Simulation summary

ZnPt4Ni2Pd2 (Imm2, orthorhombic) / HSE06 / calculated band gap 0.0 eV
ZnPbO3 (R32), R32 order with 57% unlike pairs / PBEsol / energy relative to the R3c order 11.88 meV/atom
Li2BaSiO4 (I-42m, tetragonal), (100) biaxial strain, ε = +2% / PET-OMat-S (machine-learned potential) / volume 13 Å³ per atom [measured: unstrained Li2BaSiO4 (P63cm): volume = 12.55 Å³/atom (298 K, diffraction)]
C20H8S2 (P21/c), at 4 GPa / rMS-RPBEl / calculated smallest direct gap 2.071 eV
Al3NbO7 (Pnma, orthorhombic) / PBEsol / energy of formation -2.7 eV per atom
CSi7 (P-4m2) / SevenNet-0 (machine-learned potential) (remark: without LO-TO splitting) / top optical phonon 585 cm⁻¹
wurtzite ZnSe, -1.5% [1-100] uniaxial strain / optB88-vdW / volume 23 Å³ per atom [measured: unstrained ZnSe (P63mc): volume = 22.39 Å³/atom (diffraction)]
CrB3 (R-3m) / SevenNet-l3i5 (machine-learned potential) / volume 8 Å³ per atom
L12 Ni3Fe (Pm-3m) / r2SCAN / net moment 1.3 μB per atom [measured: saturation moment per atom = 1.2 μB (Cu3Au type, ordered, approximate)]
CrNi2 (Fmmm, orthorhombic) / LDA / net moment 0.0 μB per atom
Rh5Sn3 (Cmmm, orthorhombic), (001) biaxial strain, ε = -2.4% / PET-MAD-S 1.6 (machine-learned potential) / energy relative to the unstrained cell 12.76 meV/atom / mean in-plane stress, positive in tension -5.564 GPa
BaMgAl3 (I-4m2) / HSE06 / volume 25 Å³ per atom